Calculated properties

Within r²SCAN, hexagonal Co4SiGe (space group P-6m2, #187) is found to have a volume of 10.8 Å³/atom.
WMo2ReSe8 (space group Pmm2) (+2% biaxial strain in the (010) plane) was studied in PBE+D3(BJ), where its density of states within about 0.4 eV of the Fermi level equals 0.246 states/eV per atom, its energy relative to the unstrained cell equals 8.683 meV/atom and its mean in-plane stress, positive in tension equals 3.450 GPa.
Experimentally, BAs (F-43m) has a band gap of 1.82 eV (zincblende). zinc-blende BAs was studied in GW (G₀W₀@PBE), where its computed band gap equals 1.77 eV.
CsCl-type LiAu (space group Pm-3m) was studied in DFT-LDA, where its volume equals 13.9 Å³/atom.
cubic CeOTe (space group F-43m, #216) was studied in HSE, where its computed band gap equals 1.56 eV.
Sc6FeSb2 (space group P-62m) (-2% biaxial strain in the (0001) plane) was studied in r2SCAN+rVV10, where its computed band gap equals 0.00 eV.
In the lab, PtS2 (P-3m1) shows a highest zone-centre phonon of 343 cm⁻¹ (film, Raman). Within DFT-LDA, trigonal PtS2 (space group P-3m1, #164) (remark: without LO-TO splitting) is found to have a top optical phonon of 349 cm-1.
Within PET-OMAD-S (machine-learned potential), rhombohedral W2CGe (space group R-3m, #166) (remark: doubtful: it relaxed to a cell whose proportions differ from the given one's by over 8%) is found to have a lowest optical phonon at the zone centre (negative if imaginary) of 66.38 cm⁻¹.
Within LAK, tetragonal Al3PAs2 (space group I-4m2, #119) (remark: doubtful) is found to have a mean electron mass of 0.35 m_e.
In the lab, unstrained Sb2Se3 (Pnma) shows a volume of 27.09 Å³/atom (diffraction). Sb2Se3 (space group Pnma) (-1.5% uniaxial strain along [001]) was studied in PBE+D3(BJ), where its volume equals 26.2 Å³/atom.
As measured, GeTe (Fm-3m) has a volume of 26.81 Å³/atom (diffraction). rock-salt GeTe was studied in SCAN, where its volume equals 25.9 Å³/atom.
Within PBE+D3(BJ), a freestanding sheet of PbO (+0.5% uniaxial strain along a shortest lattice vector) is found to have an ionization energy of 4.76 eV.